DFT results

compound  space group  system  theory  remark  result  measured
Ga7InSe6Te2  P3m1, trigonal  neutral In self-interstitial (In_{i}), 48-atom supercell  r2SCAN+D4  -  calculated largest Eg near the Fermi energy 0.387 eV; calculated energy separation between the highest filled and lowest empty states 0.000 eV  -
copper(II) orthovanadate (Cu3V2O8)  P-1, triclinic  -  hybrid DFT (HSE06)  -  calculated largest Eg near the Fermi energy 2.918 eV; calculated energy separation between the highest filled and lowest empty states 2.918 eV; max. atomic spin moment ms 0.761 μB  band gap = 2.18 eV (powder, diffuse reflectance)
dilithium peroxide (LiO)  P42/mnm, tetragonal  -  hybrid DFT (HSE06)  -  calculated largest Eg near the Fermi energy 5.533 eV; calculated energy separation between the highest filled and lowest empty states 5.533 eV  LiO (P63/mmc): optical gap = 3.0 eV (powder, 295 K, UV/Vis diffuse reflectance)
germanium(IV) selenide (GeSe2)  I-42d, tetragonal  -  TPSSh  -  calculated largest Eg near the Fermi energy 2.436 eV; calculated energy separation between the highest filled and lowest empty states 2.436 eV  GeSe2 (amorphous): optical gap = 2.2 eV (optical absorption)
AlCl4Hg2In  Cm, monoclinic  Ga-on-In substitution (GaIn), 1 of 4 replaced  mBJ  -  calculated largest Eg near the Fermi energy 1.248 eV; calculated energy separation between the highest filled and lowest empty states 1.248 eV  -
Tl5Cl3Br2  C2/m  O substituting for Cl (6-fold site), 11.1% O  TM  -  calculated largest Eg near the Fermi energy 1.619 eV; calculated energy separation between the highest filled and lowest empty states 0.195 eV  -
CrLiO4Rb  P31c, trigonal  F-on-O substitution (FO) (5-fold site), 1 of 24 replaced  RS-DDH  doubtful: the run may have ended in a false, metastable or unconverged electronic or spin state  calculated largest Eg near the Fermi energy 3.298 eV; calculated energy separation between the highest filled and lowest empty states 0.000 eV  -
wurtzite BeO  P63mc  -  hybrid DFT (HSE06)  -  calculated largest Eg near the Fermi energy 9.625 eV; calculated energy separation between the highest filled and lowest empty states 9.625 eV  band gap = 10.6 eV (wurtzite)
PdRb2SSe  Imm2, orthorhombic  neutral vacant Pd site (VPd), 35-atom supercell  HISS  doubtful: the run may have ended in a false, metastable or unconverged electronic or spin state  calculated largest Eg near the Fermi energy 1.647 eV; calculated energy separation between the highest filled and lowest empty states 1.647 eV; total spin moment per cell 2 μB  -
GaInPSb  Cm, monoclinic  -  hybrid DFT (HSE06)  -  calculated largest Eg near the Fermi energy 0.394 eV; calculated energy separation between the highest filled and lowest empty states 0.394 eV  -
chalcopyrite CGSe  -  Cr-on-Cu substitution (CrCu), 1 of 8 replaced  vdW-DF2  -  calculated largest Eg near the Fermi energy 0.243 eV; calculated energy separation between the highest filled and lowest empty states 0.000 eV  undoped CuGaSe2 (I-42d): band gap = 1.69 eV (single crystal)
β-NaFeO2-type lithium indium disulfide  -  neutral vacant In site (VIn), 32-atom supercell  hybrid DFT (HSE06)  doubtful  calculated largest Eg near the Fermi energy 1.404 eV  undoped LiInS2 (Pna21): band gap = 3.6 eV